First-principles data

We ran PBE on ordered Zr<sub>0.5</sub>Ti<sub>0.5</sub>O<sub>2</sub> (space group I-4m2) (-1.5% uniaxial strain along [001]) and found that its energy relative to the unstrained structure is 1.190 meV per atom and its uniaxial normal stress (compression negative) is -1.821 GPa.

When Hf<sub>4</sub>C<sub>3</sub>N (space group Pm-3m) is calculated with r²SCAN, the B<sub>0</sub> is 265 GPa.

We ran optB88-vdW on GeSSe (space group P3m1) and found that its E<sub>f</sub> is -0.22 eV/atom.

We ran PBEsol on GaIn<sub>2</sub>P<sub>3</sub> (gallium indium phosphide) (space group I-4m2) and found that its volume per atom is 23.9 Å3/atom.

When ordered TiSi<sub>0.25</sub>Ge<sub>0.75</sub> (space group Cm) is calculated with r²SCAN+rVV10, the E<sub>f</sub> is -0.50 eV/atom.

We ran GFN1-xTB (tight binding) on TaSi<sub>3</sub>C<sub>4</sub> (space group P3m1) (remark: without LO-TO splitting) and found that its top zone-centre optical mode is 784 cm-1.

We ran PBEsol on Pb<sub>2</sub>TeO<sub>5</sub> (space group C2/c) and found that its calculated bandgap energy is 2.05 eV.

We ran WC on ZnO (space group F-43m) (remark: without LO-TO splitting) and found that its top zone-centre optical mode is 386 cm-1. In the lab, ZnO (P63mc) shows a highest zone-centre phonon of 551.7 cm⁻¹ (single crystal, 10 K, inelastic neutron scattering).

When a sheet of Sn2S3Se (+3% biaxial strain in its plane) is calculated with PBEsol (remark: doubtful), the electron affinity (EA) is 5.32 eV.

We ran SevenNet-l3i5 (machine-learned potential) on Gd<sub>2</sub>SeO (space group R-3m) and found that its E<sub>f</sub> is -2.20 eV/atom.

When MnFeTe<sub>2</sub> (manganese iron telluride) (space group P-3m1) (-0.5% uniaxial strain along [0001]) is calculated with PBE, the unit-cell edge length a is 4.148 Å, the unit-cell parameter c is 5.299 Å, the density is 7.697 g cm⁻³, the mean nearest-neighbour (NN) spacing is 2.661 Å, the shortest Te–X distance (X in the first shell) is 2.673 Å and the d<sub>max</sub> from Te to its first coordination shell is 2.806 Å.

We ran PBEsol on HgBaBi intermetallic (space group P-6m2) and found that its density is 8.627 g cm⁻³, its mean nearest-neighbour (NN) spacing is 3.206 Å, its unit-cell edge length a is 5.070 Å, its unit-cell parameter c is 4.729 Å and its mean Hg-site bond distance (CN = 3) is 2.927 Å.

We ran PBE on Y<sub>2</sub>MnAlO<sub>6</sub> (yttrium manganese aluminum oxide) (space group R-3) and found that its density is 5.397 g cm⁻³, its mean nearest-neighbour (NN) spacing is 1.984 Å, its unit-cell edge length a is 5.423 Å, its unit-cell parameter c is 12.89 Å and its mean Y-site bond distance (CN = 3) is 2.232 Å.

We ran AM05 on GeSi<sub>2</sub> (space group Imm2) (at 2 GPa) (remark: without LO-TO splitting) and found that its top zone-centre optical mode is 492 cm-1.

When HfPdAl intermetallic (space group F-43m) is calculated with PET-OMat-S (machine-learned potential), the volume per atom is 19.8 Å3/atom.

When L12 Pd<sub>3</sub>Sn is calculated with PBEsol, the density is 11.57 g cm⁻³, the mean nearest-neighbour (NN) spacing is 2.811 Å, the unit-cell edge length a is 3.976 Å and the mean Pd-site bond distance (CN = 12) is 2.811 Å. As measured, Pd3Sn (Pm-3m) has a = 3.978 Å (296 K, powder XRD).

When a freestanding sheet of Ge<sub>2</sub>P<sub>2</sub>Te (-1.2% biaxial strain in its plane) is calculated with MACE-MPA-0 (machine-learned potential) (remark: without LO-TO splitting), the top zone-centre optical mode is 335 cm-1.

When PbSiP<sub>2</sub> (space group P3m1) is calculated with r²SCAN (remark: doubtful: it includes the strain energy of another functional's geometry), the E<sub>f</sub> is -0.01 eV/atom.

We ran r²SCAN+D4 on NaBaLaTeO6 (space group F-43m) and found that its volume per atom is 13.5 Å3/atom.

When VGa2 (space group P6222) is calculated with revTPSS, the volume per atom is 14.5 Å3/atom.

When CsCu<sub>2</sub>Cl<sub>3</sub> (cesium copper chloride) (space group Cmcm) is calculated with PBE, the volume per atom is 28.4 Å3/atom. In experiments on it, the volume is 26.32 Å³/atom (diffraction).

We ran r²SCAN on KLiBi2O6 (space group R3m) (on the lattice of KLiNb2O6) and found that its mean nearest-neighbour (NN) spacing is 2.137 Å and its mean Bi-site bond distance (CN = 3) is 2.111 Å.

We ran PET-OMAD-S (machine-learned potential) on GaY<sub>3</sub>N<sub>4</sub> (gallium yttrium nitride) (space group Pm) and found that its volume per atom is 15.6 Å3/atom.

We ran HSE06 on a freestanding sheet of Hf<sub>2</sub>TiS<sub>3</sub>Se<sub>3</sub> and found that its electron affinity (EA) is 4.97 eV.

When ReVAsP (space group P3m1) (at 1.5 GPa) is calculated with LDA, the electronic density of states near the Fermi level (within about 0.2 eV) is 0.624 states/eV per atom and the mean magnitude of the group velocity on the Fermi surface is 3.827 10⁵ m/s.

When TiHf<sub>2</sub>NbO<sub>8</sub> (titanium hafnium niobium oxide) (space group Pmmm) is calculated with r²SCAN (remark: doubtful: it includes the strain energy of another functional's geometry), the E<sub>f</sub> is -3.43 eV/atom.

When Ta<sub>3</sub>Nb<sub>3</sub>CN<sub>2</sub> (space group P3m1) is calculated with MACE-MPA-0 (machine-learned potential), the B<sub>0</sub> is 270 GPa.

When monoclinic Nb6C5 (space group C2/m) is calculated with PBE, the electronic density of states near the Fermi level (within about 0.4 eV) is 0.356 states/eV per atom.

When PbZnSeTe (space group P3m1) is calculated with PBEsol (remark: without LO-TO splitting), the top zone-centre optical mode is 194 cm-1.

When SnC<sub>3</sub> (tin carbide) (space group P-4m2) (+1.6% uniaxial strain along [001], other dimensions held) is calculated with PBE0@PBE, the calculated bandgap energy is 1.56 eV.

We ran PBEsol on NaScMn<sub>4</sub>As<sub>4</sub> (sodium scandium manganese arsenide) (space group C2/m) and found that its shortest As–X distance (X in the first shell) is 2.336 Å and its d<sub>max</sub> from As to its first coordination shell is 3.005 Å.

We ran PBE on L12 Fe<sub>3</sub>Ni and found that its electronic density of states near the Fermi level (within about 0.2 eV) is 1.338 states/eV per atom, its mean magnitude of the group velocity on the Fermi surface is 2.717 10⁵ m/s, its spin polarisation of the electronic states near the Fermi level is 3.06 % and its largest on-site spin moment is 2.032 μB.